DFT results

monoclinic Ag2 Ge1 In2 Se6 (space group Cc); HSE06 hybrid DFT; atomic volume: 27.3 A^3/atom; vs experiment: volume = 25.76 Å³/atom (diffraction)
hexagonal Ir1 Sn1 Zr1 (space group P-62c); optB88-vdW; atomic volume: 19.4 A^3/atom; vs experiment: Ir1 Sn1 Zr1 (P-62m): volume = 18.88 Å³/atom (diffraction)
MnP-type NiSi; PET-OMat (a learned potential that was trained on PBE), at its own relaxed structure and not DFT's; atomic volume: 12.1 A^3/atom; vs experiment: volume = 12.10 Å³/atom (diffraction)
AlB2-type MnB2; PBE0; atomic volume: 8.3 A^3/atom; vs experiment: volume = 7.93 Å³/atom (diffraction)
Bi2WO6 (space group Pca21); r2SCAN meta-GGA; atomic volume: 13.9 A^3/atom; vs experiment: volume = 13.53 Å³/atom (296 K, diffraction)
hexagonal Pb3 Zr5 (space group P63/mcm); revPBE+D3; atomic volume: 22.6 A^3/atom; vs experiment: volume = 23.04 Å³/atom (diffraction)
MnGa4 (space group Im-3m); HSEsol; atomic volume: 17.3 A^3/atom
chalcopyrite CuGaTe2 (space group I-42d); optB88-vdW; atomic volume: 28.2 A^3/atom
hexagonal InGaO3; BLYP; atomic volume: 12.3 A^3/atom; vs experiment: volume = 11.42 Å³/atom (diffraction)
orthorhombic Mn2 O4 Si1 (space group Pnma); RPBE; atomic volume: 12.7 A^3/atom; vs experiment: volume = 11.62 Å³/atom (diffraction)
orthorhombic Ag2 I3 O11 V1 (space group Pbca); B3LYP; atomic volume: 16.0 A^3/atom
LiF (space group Fm-3m); r2SCANh; atomic volume: 7.9 A^3/atom; vs experiment: volume = 8.17 Å³/atom (diffraction)
tetragonal Fe2B (space group I4/mcm); vdW-DF3-opt2; atomic volume: 8.8 A^3/atom; vs experiment: volume = 9.24 Å³/atom (diffraction)
triclinic In1 P2 Se6 Tl1 (space group P-1); r2SCAN meta-GGA; atomic volume: 28.2 A^3/atom; vs experiment: volume = 26.06 Å³/atom (175 K, diffraction)
stannite-type Cu2ZnSnSe4; optB88-vdW; atomic volume: 23.9 A^3/atom; vs experiment: volume = 22.93 Å³/atom (diffraction)
fluorapatite (Ca5(PO4)3F); vdW-DF3-opt2; atomic volume: 12.4 A^3/atom; vs experiment: volume = 12.50 Å³/atom (diffraction)